{"formula": "BN", "sg": "F-43m", "xc": "PET-OMat-S (machine-learned potential)", "mean phonon thermal conductivity κph at a temperature of 300 K [W m-1 K-1]": 739.3, "isotropic average of the lattice thermal conductivity tensor at 300 K in the absence of isotopic disorder [W m-1 K-1]": 1536, "measured": "thermal conductivity = 740 W/(m K) (cubic, 296 K)"}
{"formula": "rock salt zirconium carbide", "sg": "Fm-3m", "xc": "r2SCAN", "computed Eg [eV]": 0.00}
{"formula": "fcc calcium", "case": "-4.5% biaxial strain in the (001) plane", "xc": "MEAM (force field)", "mean atomic volume [Å^3/atom]": 41.8, "measured": "unstrained Ca (Fm-3m): volume = 43.34 Å³/atom (diffraction)"}
{"formula": "hexagonal SiC (silicon carbide)", "sg": "P6_3/mmc", "xc": "r2SCAN", "D_calc [g/cm3]": 4.005, "average nearest-neighbor distance [Å]": 2.026, "unit-cell parameter a [Å]": 2.857, "cell parameter along the c axis [Å]": 4.702, "closest interatomic contact involving silicon [Å]": 2.026, "measured": "SiC (α, P63mc): density = 3.2 g/cm³ (ceramic, sintered)"}
{"formula": "PbSb2O6-type calcium metaantimonate", "sg": "P-31m", "xc": "HSE06@PBE", "computed Eg [eV]": 4.64, "measured": "band gap = 3.6 eV (layered structure)"}
{"formula": "rhombohedral Ca2PI", "sg": "R-3m", "xc": "PBEsol", "elastic constant C33 [GPa]": 57.06, "elastic constant C44 [GPa]": 20.92, "Poisson's ratio (Voigt–Reuss–Hill average)": 0.240, "longitudinal sound speed in the polycrystalline material [km s⁻¹]": 4.426, "speed of sound (shear waves, polycrystal) [km s⁻¹]": 2.589, "elastic Debye temperature θD [K]": 279.4}
{"formula": "hexagonal rhenium diboride", "xc": "PBEsol", "remark": "without LO-TO splitting", "maximum zone-center phonon frequency (no LO-TO splitting) [1/cm]": 800}
{"formula": "trigonal Hg2ZnS3", "sg": "P3m1", "xc": "SevenNet-0 (machine-learned potential)", "remark": "without LO-TO splitting", "maximum zone-center phonon frequency (no LO-TO splitting) [1/cm]": 289}
{"formula": "GaAs (gallium arsenide)", "case": "+1.2% uniaxial strain along [110]", "xc": "HSE06@PBE", "computed min. direct gap [eV]": 1.022, "measured": "unstrained GaAs (ZnS type, F-43m): band gap = 1.35 eV (298 K)"}
{"formula": "Al2NP", "sg": "R-3m", "xc": "r2SCAN", "basal-plane resistivity scaling figure of merit (ρ0λ) [10⁻¹⁶ Ω m²]": 13.12, "out-of-plane (c-axis) ρλ product [10⁻¹⁶ Ω m²]": 24.86}
{"formula": "fluorite-type LaH2", "sg": "Fm-3m", "xc": "r2SCAN", "remark": "doubtful", "resistivity ρ at 300 K [uOhm cm]": 21.7, "measured": "resistivity = 30 μΩ cm (295 K)"}
{"formula": "cubic Sr6SnPbO2", "sg": "Fm-3m", "xc": "PET-OMAD-S (machine-learned potential)", "polycrystalline shear modulus in the Voigt-Reuss-Hill approximation [GPa]": 36.21, "Young's modulus (Voigt–Reuss–Hill average) [GPa]": 85.96, "maximum zone-centre phonon frequency ω_max of the modelled cell [1/cm]": 321.7, "excess enthalpy over a mechanical mixture of Pm-3m Sr3PbO and Pm-3m Sr3SnO [meV per atom]": 0.073, "Poisson's ratio (Voigt–Reuss–Hill average)": 0.187, "longitudinal sound speed in the polycrystalline material [km s⁻¹]": 4.127}
{"formula": "AgCd", "sg": "Pm-3m", "xc": "PBE", "elastic constant C44 [GPa]": 45.96, "directionally averaged bare plasma frequency [eV]": 9.028, "directionally averaged resistivity–mean free path product [10⁻¹⁶ Ω m²]": 9.139, "Poisson's ratio (Voigt–Reuss–Hill average)": 0.401}
{"formula": "tetragonal HfZr3C4", "sg": "P4/mmm", "xc": "PBE", "density of states within about 0.2 eV of the Fermi energy [states/eV per atom]": 0.144}
{"formula": "CuAu-ordered InGaP2", "case": "-1% biaxial strain in the (001) plane", "xc": "PBEsol", "elastic constant C13 [GPa]": 58.74, "elastic constant C33 [GPa]": 120.6, "elastic constant C44 [GPa]": 52.07, "elastic strain energy [meV per atom]": 1.608, "average in-plane stress (tensile positive) [GPa]": -1.130, "Poisson's ratio (Voigt–Reuss–Hill average)": 0.280}
{"formula": "cubic double perovskite cesium silver indium bromide", "xc": "PET-OMAD-S (machine-learned potential)", "longitudinal sound speed in the polycrystalline material [km s⁻¹]": 2.860, "speed of sound (shear waves, polycrystal) [km s⁻¹]": 1.437, "elastic Debye temperature θD [K]": 150.3}
{"formula": "ZnAl2Te4", "sg": "I-4", "xc": "LDA", "mean atomic volume [Å^3/atom]": 28.8}
{"formula": "alpha-diplatinum silicide", "case": "at 6 GPa", "xc": "PBEsol", "computed Eg [eV]": 0.00}
{"formula": "B2 TiRu", "xc": "PBEsol", "E_f [eV/atom]": -0.75, "measured": "formation enthalpy = -154 kJ/mol (calorimetry)"}
{"formula": "Ta3NbC4", "sg": "Cmmm", "xc": "r2SCAN", "density of states within about 0.2 eV of the Fermi energy [states/eV per atom]": 0.321, "polycrystalline shear modulus in the Voigt-Reuss-Hill approximation [GPa]": 224.0, "Young's modulus (Voigt–Reuss–Hill average) [GPa]": 547.9, "Poisson's ratio (Voigt–Reuss–Hill average)": 0.223, "longitudinal sound speed in the polycrystalline material [km s⁻¹]": 7.025, "speed of sound (shear waves, polycrystal) [km s⁻¹]": 4.194}
{"formula": "TaNb2", "sg": "Fd-3m", "case": "on the lattice of TaV2", "xc": "PBEsol", "average nearest-neighbor distance [Å]": 2.636, "average Nb-site bond length (6 nearest neighbors) [Å]": 2.493}
{"formula": "orthorhombic Sr3CaZn2N4", "sg": "Amm2", "xc": "PBEsol", "D_calc [g/cm3]": 4.528, "average nearest-neighbor distance [Å]": 2.084, "unit-cell parameter a [Å]": 5.328, "unit cell dimension b [Å]": 5.335, "cell parameter along the c axis [Å]": 12.64, "avg. distance from Ca to its 5 NNs [Å]": 2.616}
{"formula": "cubic KVF3 (potassium vanadium trifluoride)", "sg": "Pm-3m", "case": "on the lattice of KMgF3", "xc": "PBEsol", "net spin moment [μB per atom]": 0.60}
{"formula": "Ba2NH", "sg": "R-3m", "case": "+0.5% biaxial strain in the (0001) plane", "xc": "RPBE", "mean atomic volume [Å^3/atom]": 25.8, "measured": "unstrained Ba2NH (R-3m): volume = 23.97 Å³/atom (293 K, diffraction)"}